## Sr2N (R-3m)
r²SCAN+rVV10 results
V/N: 29.3 Å³/atom

## trigonal CHf6N2 (P-31m)
r²SCAN results
V/N: 15.8 Å³/atom

## monoclinic Mg8O16V5 (Cm)
r²SCAN+U results
V/N: 10.1 Å³/atom

## orthorhombic Cu3O5Sr2 (Cmmm)
r²SCAN+U results
V/N: 13.2 Å³/atom

## orthorhombic AlCuMg14O16 (Pmmm)
HSE06 results
V/N: 9.3 Å³/atom

## monoclinic calcium pyroborate (P21/c)
r²SCAN results
V/N: 12.0 Å³/atom
measured: volume = 12.04 Å³/atom (diffraction)

## tetragonal AgIn14Mg (P4/mmm)
r²SCAN results
V/N: 25.1 Å³/atom

## monoclinic SSe2Zr2 (C2/m)
r²SCAN+rVV10 results
V/N: 21.9 Å³/atom